Calculated properties

Task: estimate the LDA result for monoclinic C<sub>5</sub>H<sub>10</sub>N<sub>2</sub>Te<sub>2</sub> [C2/c, monoclinic] (at 2 gigapascals).
Answer: reciprocal of the direction-averaged inverse hole effective mass 0.832 m_e

Task: estimate the PBEsol result for tetragonal CoGe<sub>2</sub>V [P4/nmm, tetragonal] ((001) in-plane biaxial strain of -0.5%).
Answer: density of states N(E) averaged over approximately E<sub>F</sub> ± 0.2 eV 0.751 states/eV per atom, ΔE vs. the undeformed cell 0.691 meV/atom and mean in-plane stress σ<sub>∥</sub> (positive = tensile) -1.661 GPa

Task: estimate the PBEsol result for hexagonal Mn<sub>3</sub>Sn [P6<sub>3</sub>/mmc, hexagonal].
Answer: density of states N(E) averaged over approximately E<sub>F</sub> ± 0.2 eV 1.038 states/eV per atom, DOS spin polarization near E<sub>F</sub> 21.55 %, largest on-site spin moment 1.657 μ_B, magnetocrystalline anisotropy energy (MAE, easy axis positive) -0.079 meV/atom, magnetocrystalline anisotropy constant K (K > 0 for an easy axis) -0.949 MJ/m³ and orbital moment of the most magnetic element 0.020 μ_B
Experimentally, Mn3Sn (P63/mmc) has an ordered moment of 3 μB (for Mn, by neutron diffraction).

Q: What does r2SCAN give for monoclinic silver tantalate [C2/m, monoclinic] (at 1.5 gigapascals)?
A: The electron effective mass is 0.52 m_e.

Q: What does PBEsol give for rhombohedral AuCa<sub>2</sub>ClO<sub>2</sub> [R-3m, rhombohedral] ((0001) in-plane biaxial strain of +1%)?
A: The ΔE vs. the undeformed cell is 1.251 meV/atom and the mean in-plane stress σ<sub>∥</sub> (positive = tensile) is 1.235 GPa.

Q: What does PBEsol give for tetragonal Fe<sub>4</sub>W [I4/m, tetragonal] (remark: doubtful)?
A: The B<sub>0</sub> is 313 GPa.

Task: estimate the r2SCAN+D3(BJ) result for monoclinic S<sub>3</sub>Se<sub>5</sub>Sn<sub>4</sub> [Pm, monoclinic] (remark: doubtful).
Answer: electron effective mass 0.48 m_e

Task: estimate the HSE06 result for orthorhombic As<sub>3</sub>Ga<sub>5</sub>In<sub>3</sub>P<sub>5</sub> [Pmm2, orthorhombic].
Answer: onset of the high-absorption region (α ≥ 10/μm) 2.650 eV, optical reflectance for 589 nm light 31.49 %, n(589 nm) 3.536, imaginary part of the refractive index at 589 nm 0.266 and imaginary part of the refractive index at 193 nm 2.688

Q: What does r2SCAN+D3(BJ) give for monoclinic C<sub>3</sub>H<sub>3</sub>BrN<sub>2</sub>S<sub>3</sub> [P2<sub>1</sub>/m, monoclinic]?
A: The reciprocal of the direction-averaged inverse hole effective mass is 2.559 m_e.

Task: estimate the WC result for tetragonal IrTi (uniaxially strained by -2.4% along [001], zero transverse strain).
Answer: density of states N(E) averaged over approximately E<sub>F</sub> ± 0.2 eV 0.975 states/eV per atom, average Fermi velocity 4.302 10⁵ m/s and tension-positive uniaxial stress -8.869 GPa

Task: estimate the PBEsol result for orthorhombic CoFeNi [Pnma, orthorhombic].
Answer: lattice parameter along the a axis 4.288 Å, length of lattice vector b 3.988 Å, cell length c 7.458 Å, ρ<sub>calc</sub> 9.035 g/cc and mean NN distance 2.443 Å

Q: What does HSE06 give for CuGa₂AsS₂ [I4̄m2]?
A: The theoretical band gap is 1.2 eV.

Q: What does HSE06 give for Fe2Ni9Si [P4/mmm]?
A: The theoretical band gap is 0.0 eV.

Q: What does MACE-MPA-0 (machine-learned potential) give for orthorhombic AuBr<sub>4</sub>CsRb [Pmmm, orthorhombic]?
A: The lowest Γ-point phonon frequency excluding acoustic modes (imaginary reported as negative) is 29.36 1/cm.

Q: What does SevenNet-0 (machine-learned potential) give for orthorhombic AlGa<sub>2</sub>Ir<sub>2</sub>NiTi<sub>3</sub> [Amm2, orthorhombic]?
A: The lowest Γ-point phonon frequency excluding acoustic modes (imaginary reported as negative) is 58.87 1/cm.

Q: What does HSE06 give for trigonal Cl<sub>6</sub>FeKLa [P312, trigonal]?
A: The largest on-site spin moment is 3.663 μ_B.